DFT results

[evGW0@r2SCAN] MgO₄W in C2/c, No. 15: calculated E_gap = 6.35 eV [observed: MgO4W (wolframite, P2/c): band gap = 4.06 eV (direct, optical absorption)]
[HSE] I₅Na₄Tl in Immm, No. 71: calculated E_gap = 3.83 eV
[GLLB-SC] Mg₄PbSe₅ in Imm2, No. 44, on the lattice of PbCd4Se5: calculated E_gap = 3.25 eV
[HISS] Mg₄S₂Se₃Zn in Imm2, No. 44, -0.75% biaxial strain in the (001) plane: calculated E_gap = 4.08 eV
[DD-r2SCANH] O₃Y₂ in Pbcn, No. 60, at 10 GPa: calculated E_gap = 7.21 eV [observed: O3Y2 (Ia-3) at ambient pressure: band gap = 5.6 eV (approximate)]
[HSE] Au₂CdI₄ in P4̄2m, No. 111: calculated E_gap = 1.89 eV
[DSH+SOC] Hf3N4 in C2/m: calculated E_gap = 2.08 eV [observed: Hf3N4 (I-43d): band gap = 1.8 eV (at an unstated temperature, by x-ray absorption and emission)]
[HISS] ordered TaAs₀.₅P₀.₅ in Imm2, No. 44: calculated E_gap = 0.00 eV
[HSE] Cd₄PbSe₄Te in Cm, No. 8: calculated E_gap = 1.98 eV
[HSE] NbS in P6̄m2, No. 187, -2% biaxial strain in the (10-10) plane: calculated E_gap = 0.00 eV
[rVV10] As₂Nb in C2/m, No. 12, -1.5% biaxial strain in the (100) plane: calculated E_gap = 0.00 eV [observed: unstrained As2Nb (C2/m): band gap = 0 eV (a metal, no gap)]
[LDA] In4GaP5 in I-4, -4.5% uniaxial strain along [100], other dimensions held: calculated E_gap = 0.77 eV [observed: unstrained Ga0.2In0.8P (alloy, F-43m): band gap = 1.54 eV (single crystal, 300 K, direct, absorption)]
[BEEF-vdW] C₂TaZr in P4mm, No. 99: calculated E_gap = 0.00 eV
[HSE] rocksaline MgMoN₂, -4.5% biaxial strain in the (10-10) plane, other dimensions held: calculated E_gap = 1.33 eV
[HISS] AlBNP in Pmm2, No. 25, -2.4% uniaxial strain along [001]: calculated E_gap = 0.00 eV
[HSE12s] Ir₅Ni in P4/mmm, No. 123: calculated E_gap = 0.00 eV
[HSE06+D3(BJ)] Pt₂Se₆Sn in P3̄m1, No. 164: calculated E_gap = 0.00 eV
[r²SCAN] cubic BaF2 in Fm-3m: calculated E_gap = 7.41 eV [observed: band gap = 11.0 eV (cubic fluorite)]
[HSE] AgAl₂NaS₄ in I4̄, No. 82, -2% biaxial strain in the (001) plane: calculated E_gap = 3.66 eV
[r²SCAN] LiPdSiY in F4̄3m, No. 216: calculated E_gap = 0.61 eV
[HSE] AlGaPSb in I2₁2₁2₁, No. 24: calculated E_gap = 1.12 eV
[WC] MnHfCl6 in R-3: calculated E_gap = 2.18 eV
[HSE] PoRb₂ in I4/mmm, No. 139: calculated E_gap = 2.15 eV
[r²SCAN] As₂In₄PSb in I4̄, No. 82, +2% biaxial strain in the (001) plane, other dimensions held: calculated E_gap = 0.00 eV
[LDA] Cu₃S₂TaTe₂ in Cmm2, No. 35: calculated E_gap = 1.19 eV
[HSE] AuCd in R3̄m, No. 166: calculated E_gap = 0.00 eV
[LDA] AsGaInP in Pmm2, No. 25, on the lattice of InAlPAs: calculated E_gap = 0.34 eV
[HSE] InSb in P21/m: calculated E_gap = 0.00 eV [observed: InSb (cubic, F-43m): band gap = 0.18 eV (300 K)]
[DD-r2SCANH] AlCl₄SeTa in C2, No. 5: calculated E_gap = 1.88 eV
[vdW-DF-cx] CaC2-type C₂Sr, -1.2% biaxial strain in the (110) plane: calculated E_gap = 1.40 eV
[HISS+SOC] Br₃CsLi₂ in P4̄m2, No. 115: calculated E_gap = 6.22 eV
[GGA-PBEsol] Al₆AsP₂Sb₃ in P3m1, No. 156, on the lattice of Ga6P2AsSb3: calculated E_gap = 0.23 eV